Calculated properties

- trigonal potassium bismuth sulfide (112̄0) (space group P3̄m1), 8.1 Å thick layer: HSE calculated Eg 2.7 eV; vs measured: bulk KBiS2 (R-3m): band gap 1.55 eV (powder, diffuse reflectance)
- rhombohedral Co₂MnFe₆ (space group R3̄): r²SCAN calculated Eg 0.0 eV
- tetragonal AlNiSc₂ (110) (space group P4/mmm), 11.3 Å thick layer: HSE calculated Eg 0.0 eV
- tetragonal NiRb₂Br₅ (100) (space group I4mm), 14.9 Å thick layer: r²SCAN calculated Eg 0.6 eV
- tetragonal PtGdSi (110) (space group I4₁md), 7.2 Å thick layer: HISS calculated Eg 0.0 eV
- orthorhombic Al₂PtBa (001) (space group Cmcm), 7.3 Å thick layer: HSE calculated Eg 0.0 eV
- tetragonal Zn₈Pd (110) (space group I4/mmm), 11.5 Å thick layer: HSE calculated Eg 0.0 eV
- orthorhombic Cu₂LiKBr₄ (space group I222): GW (G₀W₀@r2SCAN) calculated Eg 3.8 eV
- Al₂AgAu₂Sr, (112̄0) surface slab, about 9 Å thick, with lithium in place of the outermost silver: HSE calculated Eg 0.0 eV
- Pb4CdTe5, (100) film, about 8 Å thick ({322} on the underlying cubic axes), with S for the outermost Te: WC calculated Eg 0.4 eV
- orthorhombic AlTa₃ (010) (space group Cmcm), 9.5 Å thick layer: HSE calculated Eg 0.0 eV; vs measured: bulk AlTa3 (phase not stated): band gap 0 eV (metallic, no gap)
- orthorhombic Zn₃Sr (100) (space group Pmmn), 8.6 Å thick layer: r2SCAN+SOC calculated Eg 0.0 eV
- CsMgTlCl6 (space group P312), (11-20) surface, 9.9 Å film: HISS+SOC calculated Eg 3.8 eV
- Ti6Mo2AlCo3 (space group Cmmm): PBEsol+DMFT calculated Eg 0.0 eV
- Ba2Ag2Sn (space group C2/c), (010) surface, 9.4 Å film: HSEsol calculated Eg 0.0 eV
- rutile chromium dioxide (space group P4₂/mnm): HSE calculated Eg 0.0 eV
- triclinic Pb₄Sr₂O₄BrCl₃ (space group P1): HSE calculated Eg 3.4 eV
- Zr3Mn3Ge2Si (space group P-62m), (10-10) surface, 22.7 Å film: HSE calculated Eg 0.0 eV
- monoclinic In₂BiSbTe₆ (space group Pm): rev-vdW-DF2 calculated Eg 0.0 eV
- triclinic ordered WTe₀.₇₅Se₂.₂₅ (space group P1): r²SCAN calculated Eg 0.0 eV
- hexagonal AlCu₅ (space group P6̄2m): HSE calculated Eg 0.0 eV
- In₈Mg, (001) surface slab, slab thickness of about 10 Å: HSE calculated Eg 0.0 eV
- orthorhombic Pd₃Fe₈Mn (space group Pmmm): r²SCAN calculated Eg 0.0 eV
- cubic MoLuRa₂O₆ (110) (space group Fm3̄m), 5.9 Å thick layer: HISS calculated Eg 0.0 eV
- orthorhombic MoWGeSi₃ (010) (space group Cmcm), 7.9 Å thick layer: GAM calculated Eg 0.0 eV
- orthorhombic TaTlSe₃ (space group Pnma): HISS calculated Eg 1.1 eV
- trigonal SnCdPbS₃ (space group P3m1): HSE calculated Eg 0.9 eV
- Sc2S (space group P63/mmc), (10-10) surface, 5.9 Å film: r²SCAN calculated Eg 0.0 eV
- triclinic Ge₄Se₅O₃ (space group P1): GW (G₀W₀@r2SCAN) calculated Eg 3.1 eV
- trigonal InAlSi₂S₆ (space group P312): DFT-LDA calculated Eg 1.5 eV
- tetragonal Y₂MgCa (110) (space group P4/mmm), 7.9 Å thick layer: r²SCAN calculated Eg 0.0 eV
- tetragonal ZnRuZr₂ (110) (space group P4/mmm), 4.6 Å thick layer: PBEsol+DMFT calculated Eg 0.0 eV